HSE06 gives Co2NiAl2 in R3m a net magnetic moment μ of 0.77 μ_B/atom.
HSE06 predicts that Fr2MnI5Cl in I4mm has a net magnetic moment μ of 0.33 μ_B/atom.
PBEsol gives FePdCu2 in P4mm (+1% uniaxial strain along [100]) a net magnetic moment μ of 0.74 μ_B/atom.
r2SCAN+SOC predicts that Nb3CrC4 in Pm-3m (-2% biaxial strain in the (001) plane) has a net magnetic moment μ of 0.28 μ_B/atom.
LDA+SOC predicts that Zr4VWN6 in C2/m (remark: not the ground state) has a net magnetic moment μ of 0.10 μ_B/atom.
r2SCAN gives Heusler FeCo2Ga (+1.5% uniaxial strain along [111], other dimensions held) a net magnetic moment μ of 1.30 μ_B/atom. In experiments on unstrained FeCo2Ga (Fm-3m), the net moment is 1.26 μB/atom.
PBEsol+SOC gives L12 CrPd3 (remark: not the ground state) a net magnetic moment μ of 0.67 μ_B/atom.
r2SCAN gives RbNiBiF6 in P3 a net magnetic moment μ of 0.22 μ_B/atom.
PBEsol+SOC gives TiVNi2Si4 in P4/mmm a net magnetic moment μ of 0.09 μ_B/atom.
LDA gives Ba2LaRuO6 in R-3 (remark: not the ground state) a net magnetic moment μ of 0.29 μ_B/atom.
rVV10 predicts that OsNO2F6 in Cmmm (at 6 GPa) has a net magnetic moment μ of 0.30 μ_B/atom.
r2SCAN+rVV10 gives Cu2YBiO6 in R3 (remark: doubtful) a net magnetic moment μ of 0.00 μ_B/atom.
AM05 predicts that Heusler HfCo2Ga (-1% uniaxial strain along [111]) has a net magnetic moment μ of 0.23 μ_B/atom. When unstrained HfCo2Ga (Fm-3m) is measured, the saturation moment per atom is 0.15 μB.
PBEsol+SOC predicts that MnCo2Al in Fm-3m (+2.4% biaxial strain in the (111) plane, other dimensions held) has a net magnetic moment μ of 1.01 μ_B/atom. As measured, MnCo2Al (Fm-3m) has a net moment of 1 μB/atom (at 4.2 K, by magnetometry, on a polycrystal).
LDA predicts that TiOsCoGa in F-43m (on the lattice of TiFeCoGa) has a net magnetic moment μ of 0.00 μ_B/atom.
PBEsol gives Sm3YO4Br4 in I4mm a net magnetic moment μ of 1.25 μ_B/atom.